Calculated properties

compound  symmetry  lab value  method  result
C15 SmRh2  -  a = 7.505 Å (diffraction)  MS2  cell parameter a 7.503 angstrom
intermetallic Au2HfAl  Fm-3m  a = 6.55 Å (Cu2AlMn type, from two-phase alloy of this nominal composition, X-ray powder diffraction)  SCAN  cell parameter a 6.509 angstrom
Pd2Si  P-62m  a = 6.49, c = 3.45 Å (C22 type)  HSE06+D3  cell parameter a 6.371 angstrom; cell length c 3.426 angstrom
lanthanum boride LaB6  Pm-3m  a = 4.145 Å  revPBE  cell parameter a 4.175 angstrom
NaBO2  R-3c  a = 11.925, c = 6.439 Å (X-ray diffraction)  PBE0  cell parameter a 11.883 angstrom; cell length c 6.484 angstrom
sulvanite Cu3NbSe4  P-43m  a = 5.654 Å (powder)  hybrid DFT (HSE06)  cell parameter a 5.741 angstrom
uranium oxide UO2  Fm-3m  a = 5.468 Å  revTPSS  cell parameter a 5.383 angstrom
Pd(IO3)2  Pbca  a = 5.839, b = 6.037, c = 15.071 Å (293 K, diffraction, on the paper's own axes)  r²SCAN+rVV10  cell parameter a 5.858 angstrom; unit-cell edge length b 5.947 angstrom; cell length c 14.876 angstrom